VW2N3 [Cm] by PET-MAD-S 1.6 (machine-learned potential) → shear modulus (VRH average) 150.0 GPa, E_Hill 390.0 GPa, VRH Poisson's ratio 0.300, polycrystalline longitudinal sound velocity 6.312 km/s, v_t (polycrystal) 3.372 km/s, θ_D^el 526.4 K
PbZn3S2Te2 [R3m] by r²SCAN+SOC (remark: doubtful: it includes the strain energy of another functional's geometry) → ΔE_f -0.57 eV atom⁻¹
Rb2CdF2I2 [I4/mmm], -1% biaxial strain in the (001) plane by DFT-PBEsol → total (electronic + ionic) dielectric constant 7.7
D022 TaNi3, -2.4% biaxial strain in the (001) plane by EAM (force field) → atomic volume 11.6 Å^3/atom [experiment: unstrained TaNi3 (I4/mmm): volume = 12.26 Å³/atom (diffraction)]